DFT results

## PaZrMoO6 (P-31c)
r2SCAN+U results
calculated Eg (direct): 2.64 eV
bandgap calculated with spin–orbit coupling (SOC): 2.52 eV

## Sc3SnS6 (R-3)
r2SCAN with spin–orbit coupling results
magnitude of the valence-band spin splitting: 0.00 meV
valence-band spin-splitting coefficient α: 0.00 eV Å
CB spin splitting: 0.00 meV
spin-splitting strength α in the conduction band: 0.00 eV Å

## Mo8Ga40C (R-3)
r2SCAN results
E_form: -0.05 eV atom⁻¹

## Sc2MgSn2 (P4/mbm)
r2SCAN results
wavelength at the reflectance minimum: 480 nm
reflectivity at the dip: 44 %

## HoCoGe (Pnma)
r2SCAN results
remark: 4f levels left out
calculated band gap: 0.00 eV

## Zr5Ti4Ir4 (I4/m)
r2SCAN results
ε2 at 0.5 eV excluding the intraband (Drude) term: 88
ε2 at 0.75 eV excluding the intraband (Drude) term: 62
ε2 at 1 eV excluding the intraband (Drude) term: 43
ε2 at 1.25 eV excluding the intraband (Drude) term: 31
ε2 at 1.5 eV excluding the intraband (Drude) term: 23
ε2 at 2 eV excluding the intraband (Drude) term: 21

## Rb2CdGaSb2 (Ibam)
r2SCAN+rVV10 results
E_form: -0.45 eV atom⁻¹

## W2Co3Rh3 (P-6m2)
r2SCAN results
plasma frequency: 2.96 eV
√⟨v_F²⟩: 2.81 ×10⁵ m/s
resistivity–mean free path product (ρλ): 18.7 ×10⁻¹⁶ Ω m²
minimum plasma frequency: 2.76 eV
max. plasma freq.: 3.05 eV
electrical resistivity times electron mean free path (ρ·λ) for transport along the best axis: 18.5 ×10⁻¹⁶ Ω m²

## Ba2Si2Te5 (Pna21)
HSE06 results
calculated band gap: 1.94 eV

## OsSb2 (Pnnm)
r2SCAN results
E_form: -0.06 eV atom⁻¹
lab value: formation enthalpy -22.2 kJ/mol (powder, high-temperature direct synthesis calorimetry)

## AgAu5Al2 (Immm)
r2SCAN results
optical dielectric constant (real part, 633 nm): -17
optical dielectric constant (imaginary part, 633 nm): 14

## NaLiTe (Pnma)
r2SCAN+rVV10 results
electron m* (∥ a): 0.24 mₑ
electron m* (∥ c): 0.25 mₑ
b-axis electron effective mass: 0.25 mₑ

## Na4CrO4 (P-1)
r2SCAN+U results
Cr–O nearest-neighbor distance: 1.76 Å
Na–O nearest-neighbor distance: 2.28 Å

## AgAu3Zn2 (Cmmm)
r2SCAN results
plasma frequency: 8.21 eV
√⟨v_F²⟩: 13.1 ×10⁵ m/s
resistivity–mean free path product (ρλ): 9.82 ×10⁻¹⁶ Ω m²
minimum plasma frequency: 7.75 eV
max. plasma freq.: 8.55 eV
electrical resistivity times electron mean free path (ρ·λ) for transport along the best axis: 8.85 ×10⁻¹⁶ Ω m²

## CaHBr (P4/nmm)
r2SCAN+rVV10 results
elastic constant C11: 92.8 GPa
elastic constant C12: 17.3 GPa
elastic constant C13: 21.4 GPa
elastic constant C33: 22.9 GPa
elastic constant C44: 23.0 GPa
elastic constant C66: 30.5 GPa

## Sc4C2Se (Cmcm)
r2SCAN results
elastic constant C44: 74.0 GPa
elastic constant C55: 81.4 GPa
elastic constant C66: 90.3 GPa